hcp metallic silver (P63/mmc), +2% isotropic strain within the (11-20) plane; HSE06 hybrid DFT; calculated band gap: 0.00 eV [measured: unstrained Ag (Fm-3m): band gap = 0 eV (a metal, no gap)]
Zr3RuZn2 (P4/mmm); HSEsol; calculated band gap: 0.00 eV
Mg6Ga3Si2Ge (C2), -2.4% biaxial strain in the (001) plane, other dimensions held; HSE06 hybrid DFT; calculated band gap: 0.00 eV
Ti3WPd2 (Cmmm), under 1.5 GPa pressure; HSE12s+SOC; calculated band gap: 0.00 eV
Mg2Hg2ZnS5 (I-4m2); HSE06 hybrid DFT; calculated band gap: 2.11 eV
aluminium monotelluride (R3m), under 8 GPa pressure; HSE06+D3(BJ); calculated band gap: 0.69 eV
PbLaO2F (P21/m); HSE06 hybrid DFT; calculated band gap: 3.64 eV
BaSrPt2Ge6 (Amm2), under uniaxial strain of -0.5% in the [001] direction; DFT (PBEsol); calculated band gap: 0.00 eV
B3 calcium monotelluride; TPSS; calculated band gap: 3.24 eV [measured: CaTe (Fm-3m): optical gap = 4.1 eV]
BaIn2Ga2 (I4/mmm); HSEsol+SOC; calculated band gap: 0.00 eV
Y2Co4AlGa3 (Amm2), lattice parameters set to Y2Rh4AlGa3 values; HSE06 hybrid DFT; calculated band gap: 0.00 eV
NiAu4In (P4/mmm), lattice parameters set to NiAu4Ag values; r2SCAN meta-GGA; calculated band gap: 0.00 eV